First-principles data

Calculations on B2 PdCu (Pm-3m) with DFT (PBEsol) yield a theoretical band gap of 0.00 eV. As measured, it has a band gap of 0 eV (metallic, no gap).

Calculations on VWZr2O8 (Cmmm) with optB88-vdW yield a theoretical band gap of 0.00 eV.

Calculations on ordered Zn0.5Hg0.5S0.5Se0.5 (P3m1) (under 0.5 GPa pressure) with HSE06@PBE yield a theoretical band gap of 1.21 eV.

Calculations on In3P2As (Cc) with PBE0@PBE yield a theoretical band gap of 1.60 eV.

With DFT (PBEsol), we obtain for rock-salt LuSe a theoretical band gap of 0.00 eV.

With PBE0@PBE, we obtain for beta-Ge3N4 a theoretical band gap of 4.17 eV.

Calculations on Al2AuInP4 (Pmm2) (uniaxially strained by -2.4% along [010], zero transverse strain) with DFT (PBE) yield a theoretical band gap of 0.00 eV.

Calculations on AlZnCuAs2 (Pmmm) with DFT (r2SCAN) yield a theoretical band gap of 0.00 eV.

Calculations on LaYAl2O6 (Imm2) (+1% biaxial strain in the (001) plane) with DFT (PBEsol) yield a theoretical band gap of 4.12 eV.

Calculations on NiPtTi2Si2 (Pmn2_1) ((010) biaxial strain, ε = +1.5%) with DFT (PBE) yield a theoretical band gap of 0.00 eV.

With r²SCAN+rVV10, we obtain for ilmenite TiMgO3 a theoretical band gap of 4.09 eV. Experiment gives it a band gap of 3.7 eV (geikielite).

With mBJ, we obtain for ZnMg2O3 (Pmmm) (under 6 GPa pressure) a theoretical band gap of 4.43 eV.

With DFT (PBEsol), we obtain for hexagonal close-packed Ag ((10-10) biaxial strain, ε = +2.4%) a theoretical band gap of 0.00 eV. When unstrained Ag (Fm-3m) is measured, the band gap is 0 eV (a metal, no gap).

With DFT-LDA, we obtain for ordered ZnSe0.875Te0.125 (R3m) (under uniaxial strain of +0.75% in the [0001] direction) a theoretical band gap of 0.37 eV.

Calculations on a 2D sheet of ordered WSe1.5S0.5 with DFT (PBEsol) yield a theoretical band gap of 1.58 eV.

With PBEsol+D3(BJ), we obtain for ordered AlTe0.25Se0.25S0.5 (P3m1) (P3m1-ordered, unlike-pair fraction 25%) a theoretical band gap of 0.28 eV.

Calculations on Ga2ZnSe4 (Ama2) with HSE06@PBE yield a theoretical band gap of 1.74 eV. As measured, Ga2ZnSe4 (phase not stated) has a band gap of 2.2 eV (298 K, approximate).

With DFT (PBE), we obtain for Ni3PSn2Cl (R3m) (under uniaxial strain of -2% in the [11-20] direction) a theoretical band gap of 0.00 eV.

Calculations on CaAuAs (P63/mmc) (+2% biaxial strain in the (10-10) plane) with PBE+D3(BJ) yield a theoretical band gap of 0.00 eV.

With HSE06@PBE, we obtain for Zn3Bi2S2Cl8 (C2/m) a theoretical band gap of 3.68 eV.

Calculations on ordered In0.25Ga0.25Al0.5P (Amm2) with HSE06@PBE yield a theoretical band gap of 2.19 eV.

Calculations on ordered Cd0.4Zn0.6Se0.2Te0.8 (R3m) (under 0.5 GPa pressure) with B3LYP yield a theoretical band gap of 1.65 eV.

With GW (G0W0@PBE), we obtain for GaAlYLaO6 (R3) ((0001) biaxial strain, ε = +3%) a theoretical band gap of 5.47 eV.

With DFT (PBEsol), we obtain for 8H-ZnS a theoretical band gap of 2.10 eV. In experiments on it, the band gap is 3.83 eV (8H).

With DFT-LDA, we obtain for a 2D sheet of CuI2 a theoretical band gap of 0.00 eV.

Calculations on ZrTi3O8 (Immm) (+2% biaxial strain in the (001) plane) with revTPSS yield a theoretical band gap of 1.92 eV.

With r²SCAN+rVV10, we obtain for ordered Ba0.5Ca0.5SnO3 (Amm2) a theoretical band gap of 1.88 eV.

Calculations on IrNb (P4/mmm) with optB88-vdW yield a theoretical band gap of 0.00 eV. When IrNb (phase not stated) is measured, the band gap is 0 eV (a metal, no gap).

Calculations on PbSnSSe (P-6m2) (at 1 GPa) with r²SCAN+rVV10 yield a theoretical band gap of 0.29 eV.

With HSE06@PBE, we obtain for ZnCd2S3 (P3m1) a theoretical band gap of 2.21 eV.

Calculations on α-Hg (R-3m) with HSEsol yield a theoretical band gap of 0.00 eV. Measurements on it find a band gap of 0 eV (solid, a metal, no gap).

With revPBE, we obtain for ScLaO3 (P3m1) a theoretical band gap of 3.47 eV. As measured, ScLaO3 (Pnma) has a band gap of 6.0 eV (onset of optical conductivity).